Computed values

At the r²SCAN+U level, Rb₃Pb₂MnF₉ [P3̄m1, no. 164] shows a mean atomic volume of 19.4 Å³/atom. Measurements on MgTi2O5 (Cmcm) find a volume of 11.37 Å³/atom (diffraction). At the r2SCAN meta-GGA level, MgTi₂O₅ (magnesium dititanate) [C2/c, no. 15] shows a mean atomic volume of 10.5 Å³/atom. According to r²SCAN+U, Li2CaUCl8 [P-1] has a mean atomic volume of 27.8 Å³/atom. According to r²SCAN+rVV10, NbS₃ (niobium trisulphide) [Cmcm, no. 63] has a mean atomic volume of 18.4 Å³/atom. At the r²SCAN+rVV10 level, Na₃La₂NpS₆ [C2/m, no. 12] shows a mean atomic volume of 24.6 Å³/atom. According to r2SCAN meta-GGA, Y₅Fe₂Ag [I4/mcm, no. 140] has a mean atomic volume of 25.3 Å³/atom. According to r2SCAN meta-GGA, Pd₃Cu₂Ga [Cmmm, no. 65] has a mean atomic volume of 13.5 Å³/atom. According to r2SCAN meta-GGA, InSn3 [I4/mmm] has a mean atomic volume of 27.1 Å³/atom. At the r²SCAN+rVV10 level, C₁₃H₉NO₄ [P1̄, no. 2] shows a mean atomic volume of 9.2 Å³/atom. At the r2SCAN meta-GGA level, CaSc₂Pd₂ [P4/mbm, no. 127] shows a mean atomic volume of 21.2 Å³/atom. At the r2SCAN meta-GGA level, orthorhombic manganese germanium nitride shows a mean atomic volume of 11.8 Å³/atom. At the r2SCAN meta-GGA level, Au₃GaAl [Pmmn, no. 59] shows a mean atomic volume of 17.9 Å³/atom. At the r2SCAN meta-GGA level, Zr₅SnSb₂ [I4/mcm, no. 140] shows a mean atomic volume of 22.3 Å³/atom. According to r2SCAN meta-GGA, Cs₂KSn₂F₇ [C2/m, no. 12] has a mean atomic volume of 22.6 Å³/atom. Experimentally, SrAgAs (P63/mmc) has a volume of 24.55 Å³/atom (diffraction). At the r2SCAN meta-GGA level, SrAgAs [P63/mmc] shows a mean atomic volume of 24.9 Å³/atom. At the r2SCAN meta-GGA level, CePtGe [Pmmn, no. 59] shows a mean atomic volume of 20.9 Å³/atom. At the r2SCAN meta-GGA level, Sr₅ZrTi₄O₁₅ [R3̄m, no. 166] shows a mean atomic volume of 12.4 Å³/atom. At the r2SCAN meta-GGA level, GdZnSn2 [P4/nmm] shows a mean atomic volume of 23.6 Å³/atom. According to r²SCAN+U, Yb2CuGe4O12 [P-1] has a mean atomic volume of 13.0 Å³/atom. According to r²SCAN+rVV10, Cs₄La₃PuS₈ [R3̄m, no. 166] has a mean atomic volume of 31.8 Å³/atom. As measured, Al2Se3 (Cc) has a volume of 24.63 Å³/atom (diffraction). At the r²SCAN+rVV10 level, Al₂Se₃ (aluminium selenide) [Cc, no. 9] shows a mean atomic volume of 24.7 Å³/atom. According to r2SCAN meta-GGA, CaIrF₆ [Fm3̄m, no. 225] has a mean atomic volume of 18.2 Å³/atom. According to r²SCAN+U, Co3SnO8 [P63mc] has a mean atomic volume of 10.5 Å³/atom. According to r²SCAN+rVV10, Na₃Y₃ThTe₈ [R3̄m, no. 166] has a mean atomic volume of 33.3 Å³/atom.